Computed values

Task: estimate the HSE06+D3 result for C4H8N3O4As (P1).
Answer: calculated bandgap 4.6 eV

Task: estimate the GGA-PBEsol result for PbIn2O4 (Fd-3m).
Answer: calculated bandgap 2.1 eV

Task: estimate the r2SCAN-L result for HfCuGa2 (Cmcm) (under 8 GPa).
Answer: calculated bandgap 0.0 eV

Task: estimate the GGA-PBEsol result for FeIrPt6 (I4/mmm) (under biaxial strain of -1% in the (001) plane).
Answer: mean atomic volume 14 Å³ per atom

Q: What does GGA-PBEsol give for Mg4IrCu3 (P4/mmm)?
A: The formation energy is -0.1 eV per atom.

Task: estimate the HISS result for Os2Au5Si (Pbam).
Answer: DOS within ~0.4 eV of E_F 0.397 states/eV per atom

Task: estimate the GGA-PBEsol result for L12 Ni3Fe (Pm-3m).
Answer: mean atomic volume 11 Å³ per atom
As measured, it has a volume of 11.14 Å³/atom (diffraction).

Q: What does r2SCAN+rVV10 give for Sr2PdAuIn4 (Amm2)?
A: The DOS within ~0.2 eV of E_F is 0.387 states/eV per atom.

Task: estimate the MACE-MPA-0 (machine-learned potential) result for Ba3O (Cmme).
Answer: formation energy -1.3 eV per atom

Task: estimate the r2SCAN meta-GGA result for Ba2SnTiO6 (Fm-3m).
Answer: D_calc 6.635 g cm⁻³, mean distance to the closest neighbouring atom 2.173 angstrom, length of lattice vector a 8.132 angstrom and average of the 12 shortest interatomic distances from the Ba site 2.876 angstrom

Q: What does GGA-PBEsol give for SrCu2O2 (I41/amd) (on the lattice of BaCu2O2)?
A: The static relative permittivity is 27.

Q: What does GGA-PBEsol give for Ba2CuFeO3S (P4/nmm) (-3.6% equibiaxial strain in (100), other strain components zero)?
A: The magnetic moment per atom is 0.5 Bohr magnetons per atom.

Task: estimate the mBEEF result for Co3Ir2Si5 (P4/mmm).
Answer: magnetic moment per atom 0.2 Bohr magnetons per atom

Q: What does HSE06 hybrid DFT give for Ba2HgAs2 (Cmc21) (under biaxial strain of -1.6% in the (001) plane)?
A: The longest Ba bond length in the first coordination shell is 3.470 angstrom.

Q: What does r2SCAN meta-GGA give for WO3 (Pbcn) (-3% biaxial strain in the (001) plane)?
A: The mean atomic volume is 13 Å³ per atom.
Experiment gives unstrained WO3 (P21/c) a volume of 13.22 Å³/atom (diffraction).

Q: What does HSE06 hybrid DFT give for Sn2Cd2Se3Te (C2/m) (at 1 GPa)?
A: The calculated bandgap is 0.0 eV.